Computed values

Within r2SCAN, BaRu4Sb12 (space group Im-3) is found to have a NN Ru–Sb separation of 2.65 Å and a NN Ba–Sb separation of 3.56 Å.

K3SmDy2S6 (space group C2/m) was studied in r²SCAN+rVV10, where its conduction-band effective mass along b equals 0.49 m_0, its m_e* along a equals 0.49 m_0 and its electron effective mass perpendicular to the ab plane equals 0.72 m_0.

Within r²SCAN+rVV10, La3MgO (space group Pmmm) is found to have a compression modulus of 46 GPa.

ordered RhSeBr0.5Cl0.5 (space group Cm) was studied in r²SCAN+rVV10 shifted to the HSE06 gap, where its refractive index at 589 nm for light polarized almost perpendicular to the bc plane equals 3.46, its refractive index n_b at 589 nm equals 3.87 and its RI at 589 nm (10° from the c axis) equals 3.94.

Na2V(SO4)F3 (space group P-1) was studied in r²SCAN+U, where its 45 component of the elastic stiffness tensor in Voigt notation equals 1.0 GPa, its 46 component of the elastic stiffness tensor in Voigt notation equals 7.7 GPa and its 56 component of the elastic stiffness tensor in Voigt notation equals 5.3 GPa.

Pd2Zn2In (space group P4/mbm) was studied in r2SCAN, where its avg. Bader vol. (Pd) equals 18.3 Å^3, its avg. Bader vol. (Zn) equals 12.6 Å^3 and its avg. Bader vol. (In) equals 18.7 Å^3.

Within r²SCAN+rVV10, Y6Rh2AsTe3 (space group C2/m) is found to have a NN Y–Rh separation of 2.79 Å, a NN Y–As separation of 2.88 Å and a NN Y–Te separation of 3.12 Å.

InCrCl3 (space group Pm-3m) was studied in r²SCAN+U, where its calculated energy gap equals 0.00 eV.

Cu8GeSe6 (space group Cc) was studied in r2SCAN, where its ΔH_f equals -0.16 eV atom⁻¹. In experiments on Cu8GeSe6 (P63cm), the formation enthalpy is -321.4 kJ/mol (EMF with Cu4RbCl3I2 solid electrolyte).

Within r²SCAN shifted to the HSE06 gap, AuAsOSe (space group P21) is found to have a calculated onset–gap separation (E_onset − E_gap) of 0.16 eV, an E_onset (direct absorption, α = 10/μm) of 3.12 eV, an α_direct at λ = 589 nm of 0.00 per μm and an ideal PCE at 0.5 μm absorber thickness (direct transitions only) of 7.5 %.

TiMnAu4 (space group P4/mmm) was studied in r2SCAN (remark: elastically unstable), where its ρ equals 14.6 g/cm3.

Within r²SCAN+rVV10, UP2S7 (space group Fddd) is found to have a 44 component of the elastic stiffness tensor in Voigt notation of 14.0 GPa, a 55 component of the elastic stiffness tensor in Voigt notation of 11.7 GPa and a 66 component of the elastic stiffness tensor in Voigt notation of 10.3 GPa.

Within r2SCAN, TiCoIr6 (space group P4/mmm) is found to have an average volume per atom of 13.9 Å^3/atom.

Within r2SCAN, Rh5Zn2GeB2 (space group P4/mbm) is found to have an unscreened Drude plasma frequency ħω_p of 2.88 eV, a smallest eigenvalue of the unscreened plasma frequency tensor of 2.47 eV, a lowest plasmon energy of 21.60 eV, a solar absorptivity of the opaque material of 47 %, a daylight transmittance of a 10 nm film of 25 % and a spectral width of the indefinite-permittivity range of 0.00 eV.

Sr2Zn2Si3 (space group Cmcm) was studied in r2SCAN, where its unscreened Drude plasma frequency ħω_p equals 2.44 eV, its smallest eigenvalue of the unscreened plasma frequency tensor equals 1.38 eV, its lowest plasmon energy equals 13.43 eV, its solar absorptivity of the opaque material equals 49 %, its daylight transmittance of a 10 nm film equals 21 % and its spectral width of the indefinite-permittivity range equals 0.26 eV.

Fe2Si (space group P-3m1) was studied in r2SCAN, where its avg. Bader vol. (Fe) equals 10.4 Å^3 and its avg. Bader vol. (Si) equals 10.8 Å^3.